DFT results

Calculations on ZrTiO4 in No. 59 with SevenNet-0 (machine-learned potential) yield a mean atomic volume of 10.9 Å3/atom.

Calculations on LaPt4In in No. 216 ((001) biaxial strain, ε = -0.5%) with MACE-MPA-0 (machine-learned potential) yield a mean atomic volume of 19.3 Å3/atom.

In experiments on Bi (R-3m), the volume is 35.38 Å³/atom (diffraction). With r2SCAN+D3(BJ), we obtain for Bi in No. 229 a mean atomic volume of 30.3 Å3/atom.

With MACE-MPA-0 (machine-learned potential), we obtain for Ti2VMn2Zn3 in No. 38 ((001) biaxial strain, ε = +2%) a mean atomic volume of 14.5 Å3/atom.